DFT results

Calculations on thallium bismuth diselenide (I4/mcm, #140) with r²SCAN yield a calculated Eg (direct) of 0.860 eV.
With r²SCAN, we obtain for B1 lithium fluoride (uniaxial strain ε = +1.5% along [001]) a calculated Eg (direct) of 10.23 eV. As measured, unstrained LiF (NaCl structure, Fm-3m) has a band gap of 13.6 eV.
Calculations on boron nitride (P-6m2, #187) (-1.5% (0001) biaxial strain) with GW (G0W0 from PBE) yield a calculated Eg (direct) of 6.285 eV. Experiment gives BN (hexagonal (layered), P63/mmc) a smallest direct gap of 6.42 eV (film, 300 K, photocurrent excitation spectroscopy).
Calculations on diamond (carbon) (under 8 GPa pressure) with WC yield a calculated Eg (direct) of 5.689 eV. As measured, C (diamond, Fd-3m) at ambient pressure has a smallest direct gap of 7.3 eV (298 K).
Calculations on PbMgSe2 (R-3m, #166) (same cell size and shape as PbCdSe2) with HSE06@PBE yield a calculated Eg (direct) of 1.328 eV.
Calculations on KTaO3 (Pm-3m) (at 6 GPa) with GGA-PBEsol yield a calculated Eg (direct) of 2.746 eV. In the lab, KTaO3 (Pm-3m) at ambient pressure shows a smallest direct gap of 4.35 eV (single crystal, spectroscopic ellipsometry).
With B3PW91, we obtain for zinc-blende ZnSe (F-43m) (at 2 GPa) a calculated Eg (direct) of 2.687 eV. As measured, ZnSe (F-43m) has a band gap of 2.7 eV (p-type).
With HSE06@PBE, we obtain for alpha-Zr2N2S (+1.5% (0001) biaxial strain) a calculated Eg (direct) of 2.677 eV.
With LDA, we obtain for wurtzite ZnO (P63mc) (+3.6% biaxial strain in the (0001) plane, other dimensions held) a calculated Eg (direct) of 0.712 eV. Measurements on unstrained ZnO (P63mc) find a band gap of 3.37 eV (300 K).
Calculations on Rb2PtSe2 (Immm) (on the lattice of Rb2PtS2) with HSE06@PBE yield a calculated Eg (direct) of 2.776 eV.
With HSE06@PBE, we obtain for ordered Hg0.5Cd0.5S (P3m1, #156) (same cell size and shape as HgZnS2) a calculated Eg (direct) of 1.377 eV.
Calculations on cadmium monoxide (Fm-3m, #225) with r²SCAN (remark: doubtful: the gap is so narrow that the bands may be crossed or inverted) yield a calculated Eg (direct) of 1.328 eV. As measured, it has a smallest direct gap of 2.3 eV (approximate).
Calculations on berndtite (stannic sulfide) (P-3m1, #164) with GW (G0W0 from PBE) yield a calculated Eg (direct) of 2.471 eV. Measurements on SnS2 (P-3m1) find a smallest direct gap of 2.88 eV (optical measurement).
Calculations on AlBN2 (P3m1) (-1.5% uniaxial strain along [1-100]) with r²SCAN yield a calculated Eg (direct) of 5.642 eV.
With HSE06, we obtain for antifluorite Li2Se (Fm-3m) a calculated Eg (direct) of 4.506 eV.
Calculations on B2NP (P-4m2) (+1% uniaxial strain along [001]) with HSE06@PBE yield a calculated Eg (direct) of 1.409 eV.
With GGA-PBE, we obtain for SrGaSnH (P3m1) (on the lattice of SrGaGeH) (remark: doubtful: the gap is so narrow that the bands may be crossed or inverted) a calculated Eg (direct) of 1.242 eV.
Calculations on zinc-blende BP (F-43m) (+2% uniaxial strain along [111], other dimensions held) with GGA-PBEsol yield a calculated Eg (direct) of 3.053 eV. Experimentally, BP (F-43m) has a smallest direct gap of 4.25 eV (film, photo- and electroreflectance).
With GGA-PBE, we obtain for ordered AlAs0.5P0.5 (P3m1, #156) a calculated Eg (direct) of 1.866 eV.
With PBE+D4, we obtain for β-Li3N (P63/mmc) (-1.5% uniaxial strain along [1-100]) a calculated Eg (direct) of 2.214 eV.
Calculations on ZB gallium monoarsenide (under 6 GPa pressure) with GGA-PBE yield a calculated Eg (direct) of 0.753 eV. Measurements on GaAs (sphalerite, F-43m) at ambient pressure find a band gap of 1.42 eV (298 K).
Calculations on wurtzite MgS (P63mc) with GLLB-SC yield a calculated Eg (direct) of 6.305 eV.
With HSE06, we obtain for BeTe (F-43m) (+0.5% uniaxial strain along [111]) a calculated Eg (direct) of 4.415 eV. Measurements on unstrained BeTe (F-43m) find a smallest direct gap of 4.1 eV (298 K).
Calculations on Mg2ZnO3 (P-3m1) with r²SCAN yield a calculated Eg (direct) of 3.975 eV.
With HSE06, we obtain for cubic perovskite potassium magnesium hydride (uniaxial strain ε = -2.25% along [111]) a calculated Eg (direct) of 5.918 eV.
Calculations on VFeSb (F-43m, #216) (under 6 GPa pressure) with HSE06 yield a calculated Eg (direct) of 2.172 eV.
Calculations on β-cristobalite silicon(IV) oxide (I-42d, #122) (under 8 GPa pressure) with HSE06@PBE yield a calculated Eg (direct) of 8.679 eV. As measured, SiO2 (P42/mnm) at ambient pressure has an optical gap of 8.75 eV (single crystal, 290 K, optical absorption threshold).
Calculations on cadmium monosulfide (P6_3mc, #186) with GGA-PBEsol yield a calculated Eg (direct) of 1.046 eV. In experiments on CdS (sphalerite, F-43m), the band gap is 2.4 eV.
With GGA-PBEsol, we obtain for Ga4P3As (P-4m2) a calculated Eg (direct) of 1.368 eV.
Calculations on ScInN2 (P4/mmm) (+1.2% shear strain between [001] and [110]) with GGA-PBE yield a calculated Eg (direct) of 0.732 eV.
Calculations on hexagonal diamond elemental silicon (uniaxial ε_[11-20] = +1.5%, ε⊥ = 0) with PW91 yield a calculated Eg (direct) of 0.940 eV. Experiment gives unstrained Si (diamond, Fd-3m) a smallest direct gap of 3.4 eV (approximate).
Calculations on InGaBAs3 (Imm2, #44) with r²SCAN yield a calculated Eg (direct) of 0.292 eV.